Calculated properties

zinc blende cadmium(II) telluride (F-43m, No. 216), ε_[110] = +1.5%, uniaxial by DFT (LDA) → calculated minimum direct band gap 0.626 eV [measured: unstrained CdTe (F-43m): band gap = 1.44 eV]
MgAg2SnSe4 (I-42m, No. 121), +0.5% biaxial strain parallel to (100) by HSEsol → calculated minimum direct band gap 0.967 eV, energy difference ΔE with respect to the unstrained lattice 0.162 meV per atom, average in-plane stress (tensile positive) 0.197 GPa
ordered TiS1.5Se0.5 (C2/m, No. 12), cell parameters taken from Zr2S3Se by HISS → calculated minimum direct band gap 1.624 eV
LiNbOsSi (F-43m, No. 216) by DFT (r2SCAN) → calculated minimum direct band gap 1.685 eV
β-gallium mononitride, -2.4% biaxial strain parallel to (001) by r²SCANh → calculated minimum direct band gap 2.920 eV [measured: unstrained GaN (cubic, F-43m): band gap = 3.23 eV (300 K)]
cadmium carbodiimide (I-42d, No. 122), +1.5% biaxial strain parallel to (100) by MN15-L → calculated minimum direct band gap 2.499 eV
Ca2WO5 (C2, No. 5) by DFT (r2SCAN) → calculated minimum direct band gap 4.143 eV
Na3BiS4 (I-42m, No. 121) by PBEsol+D3 → calculated minimum direct band gap 1.369 eV
CaZrN2 (R-3m, No. 166), at 3 gigapascals by DFT (LDA) → calculated minimum direct band gap 0.998 eV
BaTiN2 (P4/nmm, No. 129), cell parameters taken from BaHfN2 by RS-DDH → calculated minimum direct band gap 2.139 eV
ZnBr3 (C2, No. 5), cell parameters taken from HgBr3 by DD-PBE0 → calculated minimum direct band gap 4.854 eV
stannic sulfide (Pnnm, No. 58) by DFT (r2SCAN) (remark: doubtful: the gap is so narrow that the bands may be crossed or inverted) → calculated minimum direct band gap 0.541 eV [measured: SnS2 (CdI2 type (C6), P-3m1): smallest direct gap = 2.88 eV (direct transition, optical absorption)]
Ga2Te5 (I4/m), +0.75% uniaxial strain along [100] by DFT-PBEsol → calculated minimum direct band gap 0.743 eV [measured: Ga2Te5 (I4/m): smallest direct gap = 1.36 eV (film, optical absorption corrected for scattering)]
In2TiF6 (C2/m, No. 12), shear strain of +3% between the [001] and [010] directions by SCAN+rVV10 → calculated minimum direct band gap 1.860 eV
SrCa3Te2S2 (Cmmm, No. 65), -0.75% biaxial strain parallel to (001) by r²SCANh+SOC → calculated minimum direct band gap 2.583 eV
CaCd2ZnTe4 (R3m, No. 160) by DFT (LDA) → calculated minimum direct band gap 0.779 eV